Zn2Ni3CoSc6 [I4mm, No. 107], -0.8% isotropic strain within the (001) plane | MACE-MPA-0 (machine-learned potential) | volume per atom 17 Å3/atom
Al4Mo3Nb [Pm, No. 6] | r2SCAN | density 6.528 g/cm3 | ⟨dNN⟩ 2.690 Å | lattice parameter a 5.046 Å | b lattice parameter 4.499 Å | cell length c 5.513 Å | lattice parameter β (conventional cell) 96.60 °
orthorhombic OsB2 [Pmmn], +2% biaxial strain in the (001) plane | rMS-RPBEl | volume per atom 9 Å3/atom [lab value: unstrained OsB2 (Pmmn): volume 9.14 Å³/atom (diffraction)]
Rb2HfCl2I4 [C2/m], +0.5% uniaxial strain along [100] | r2SCAN | lowest zone-center optical phonon frequency (negative if imaginary) 10.55 cm^-1
Pb2SnCGe2 [I-4m2, No. 119], +1.8% [001]/[110] shear strain | HSE06 | average DOS within approximately ±0.2 eV of the Fermi level 0.175 states/eV per atom | ΔE vs. the undeformed cell 0.983 meV atom⁻¹ | stress in shear 0.687 GPa
AlB2-type TiB2 [P6/mmm] | r2SCAN | volume per atom 9 Å3/atom [lab value: volume 8.59 Å³/atom (diffraction)]
InBiS3 [P21/m, No. 11] | r2SCAN | lowest zone-center optical phonon frequency (negative if imaginary) 40.62 cm^-1 | lattice thermal conductivity at 300 K, averaged over x, y and z 1.730 W/mK | orientation-averaged phonon thermal conductivity at 300 K for isotopically pure material 1.730 W/mK
GaIn3Te2SeS [Cm, No. 8] | HSE06+D3(BJ) | electron band mass 0.17 m_e
SrAl2TeSe3 [Aem2] | PBEsol | electron band mass 0.40 m_e
barium aluminum niobate [Fm-3m, No. 225] | DD-r2SCANH+SOC | theoretical Eg 5.3 eV
PdCsO6I [P312, No. 149] | PBEsol | total (electronic + ionic) dielectric constant 8
InTlK2Cl8 [I-4, No. 82] | HSE06 | theoretical smallest direct gap 3.975 eV
TiIn2CaO6 [R3, No. 146], at 9 GPa | PBEsol | theoretical smallest direct gap 3.039 eV
β-tungsten disilicide, (10-10) biaxial strain, ε∥ = +2%, ε⊥ = 0 | PBEsol | ΔE vs. the undeformed cell 18.70 meV atom⁻¹ | average in-plane stress (tensile positive) 10.72 GPa
manganese aluminum [Pm-3m, No. 221], -0.8% isotropic strain within the (110) plane | optPBE-vdW (remark: doubtful) | ΔE vs. the undeformed cell 1.340 meV atom⁻¹
cubic cesium calcium bromide, +1% [001] uniaxial strain, lateral dimensions fixed | PBE0 | theoretical smallest direct gap 6.658 eV
VNO2F6 [Cmmm, No. 65], at 2 GPa | r2SCAN+D3(BJ) (remark: doubtful) | volume per atom 11 Å3/atom
AuCsO2 [C2/m, No. 12] | TASK | theoretical smallest direct gap 1.766 eV
RuWN [Imma] | PBEsol | volume per atom 12 Å3/atom
Nb3WC3 [R3m, No. 160] | MACE-MPA-0 (machine-learned potential) | bulk elastic modulus 272 GPa
PtCo2Ti3Ge3 [R32, No. 155] | RPA@PBEsol (remark: doubtful: it includes the strain energy of another functional's geometry) | formation energy from the elements -0.6 eV atom⁻¹
Rh2FeNb3 [P4/mmm, No. 123] | r2SCAN (remark: doubtful) | formation energy from the elements -0.3 eV atom⁻¹
Ba4Se2STe [Pmmm, No. 47] | MACE-MPA-0 (machine-learned potential) | transverse elastic wave velocity in the polycrystal 2.181 km s⁻¹ | Debye temperature (elastic) 214.6 K
TiNa2Rb2Se4 [C222, No. 21] | BEEF-vdW | directionally averaged hole effective mass (harmonic mean) 1.417 m_e | highest Γ-point phonon frequency of the simulation cell 328.3 cm^-1
BaCaF4 [I41/amd] | r2SCAN (remark: without LO-TO splitting) | ω_max(Γ) 362 cm^-1
Sc2H2FBr3 [P3m1, No. 156] | PET-MAD-S 1.6+D3(BJ) (machine-learned potential) (remark: without LO-TO splitting) | ω_max(Γ) 1195 cm^-1
LaAg2Pt3 [Cmmm] | HSEsol | average DOS within approximately ±0.2 eV of the Fermi level 0.303 states/eV per atom
Pb2BaTe3 [P-3m1, No. 164], in the unit cell of BaSn2Te3 | HSE06 | theoretical Eg 1.7 eV
Al4Ni3Cu [Cmmm, No. 65] | PBEsol | volume per atom 12 Å3/atom
Li3TaO4 [C2/m], -1% biaxial strain in the (001) plane | DD-PBE0 | theoretical Eg 4.7 eV [lab value: unstrained Li3TaO4 (alloy, Fm-3m): band gap 4.65 eV]
Al4Ir5W [P4/mmm, No. 123] | PBEsol | intrinsic resistivity at 300 K 10 μΩ-cm
CuPtZr4 [I422, No. 97] | LDA | formation energy from the elements -0.5 eV atom⁻¹